PET-MAD-S 1.6 (machine-learned potential) run on AlB2-type titanium diboride, +2.4% biaxial strain in the (10-10) plane finished: lowest optical phonon frequency at Γ (imaginary shown as negative) = 450.5 cm^-1
DFT-HSE06 run on Ta3MoAl2C2 (space group P3m1) finished: computed band-gap energy = 0.0 eV
vdW-DF-cx run on YScCu2Ga2 (space group P-3m1), at 6 GPa finished: density of states N(E) averaged over approximately E_F ± 0.2 eV = 0.514 states/eV per atom
DFT (LDA) run on ordered CdS0.6Se0.4 (space group I-4m2), +2% uniaxial strain along [001] finished: average volume per atom = 25 Å3/atom
DFT-PBEsol run on rock-salt ZnO (space group Fm-3m), -1.5% uniaxial strain along [111] finished: static dielectric constant κ = 25; vs expt.: unstrained ZnO (P63mc): static permittivity = 8.2 (infrared value, clamped)
DFT-PBEsol run on K2CdSnS4 (space group I-4) finished: static dielectric constant κ = 12
DFT-HSE06 run on Cs2NaAlF6 (space group Fm-3m) finished: average volume per atom = 16 Å3/atom; vs expt.: Cs2NaAlF6 (R-3m): volume = 16.42 Å³/atom (diffraction)
QSGW run on ordered Zn0.5Hg0.5SnO3 (space group R3) finished: computed band-gap energy = 2.9 eV
DFT-PBEsol run on hexagonal InFeO3 (space group P63/mmc), at 12 GPa (remark: not the ground state) finished: density of states N(E) averaged over approximately E_F ± 0.2 eV = 0.628 states/eV per atom, DOS spin polarization near E_F = -85.03 %, largest local magnetic moment (spin contribution) = 2.246 μ_B
DFT-PBEsol run on Ga4AlAsBi4 (space group R3m) finished: average volume per atom = 30 Å3/atom
DFT-r2SCAN run on CdHgSe2 (space group R3m) finished: lowest optical phonon frequency at Γ (imaginary shown as negative) = 18.77 cm^-1
DFT-PBEsol run on K2NaAsBr2Cl4 (space group I4/mmm) finished: formation energy = -1.4 eV/atom
DFT-r2SCAN run on MgCuP (space group P4/nmm) finished: computed band-gap energy = 0.4 eV
BLYP run on ScSbS3 (space group R3c) finished: average volume per atom = 25 Å3/atom
SCAN run on CdPb3Te4 (space group Pmm2) finished: computed smallest direct gap = 0.827 eV
r²SCAN+SOC run on VNi5 (space group P4/mmm) finished: density of states N(E) averaged over approximately E_F ± 0.2 eV = 1.093 states/eV per atom, largest local magnetic moment (spin contribution) = 0.787 μ_B, largest magnitude of the atomic orbital moment μ_L = 0.051 μ_B
DFT-PBEsol run on Rb2MgGeTe4 (space group I-42m) finished: lowest optical phonon frequency at Γ (imaginary shown as negative) = 44.01 cm^-1
DFT-r2SCAN run on YGe3 (space group Cmcm), +1.6% biaxial strain in the (010) plane finished: lowest optical phonon frequency at Γ (imaginary shown as negative) = 33.48 cm^-1
DFT-r2SCAN run on Cs3KRb2Au3F3 (space group Cm) finished: average volume per atom = 32 Å3/atom
SevenNet-0 (machine-learned potential) run on MoPt3 (space group I4/mmm) finished: formation energy = -0.3 eV/atom
PET-MAD-S 1.6 (machine-learned potential) run on ZrTa3Ge2 (space group I4mm) finished: formation energy = -0.5 eV/atom
DFT-r2SCAN run on ordered Mg0.5Zn0.5O (space group P3m1), +4.5% uniaxial strain along [0001] finished: cell parameter a = 3.219 Å, lattice parameter c = 5.361 Å, calculated density = 4.199 g cm⁻³, avg. NN distance r_NN = 1.980 Å, distance from zinc to the closest atom in its first coordination shell = 1.994 Å, longest Zn–X distance (X = first-shell neighbor) = 1.997 Å
LMBJ run on IGZO (space group R3m) finished: computed band-gap energy = 3.0 eV; vs expt.: InGaZnO4 (R-3m): band gap = 3.27 eV (powder, optical gap)
SevenNet-l3i5 (machine-learned potential) run on ordered In0.2Al0.8P (space group Cm) finished: formation energy = -0.6 eV/atom
DFT-PBEsol run on HfNb2VN4 (space group P3m1) (remark: without LO-TO splitting) finished: maximum zone-center phonon frequency (no LO-TO splitting) = 673 cm^-1
DFT-r2SCAN run on MnP-type palladium monosilicide (space group Pnma), -2.4% biaxial strain in the (100) plane (remark: without LO-TO splitting) finished: maximum zone-center phonon frequency (no LO-TO splitting) = 389 cm^-1
HSEsol run on LuWO4 (space group P2/c), at 15 GPa finished: average volume per atom = 11 Å3/atom
SevenNet-0 (machine-learned potential) run on Tl2SiSe3 (space group P-1) finished: average volume per atom = 33 Å3/atom
rVV10 run on NbIO4F2 (space group P1) finished: average volume per atom = 15 Å3/atom
DFT-PBEsol run on Sr2LuWO6 (space group C2/m), +6.75% shear strain between [100] and [010] finished: lowest optical phonon frequency at Γ (imaginary shown as negative) = 60.08 cm^-1
SOGGA run on Ti3Fe3Ir3InGa2 (space group Imm2) finished: average volume per atom = 13 Å3/atom
TM run on ordered MgS0.2Se0.8 (space group I4/mmm) finished: average volume per atom = 20 Å3/atom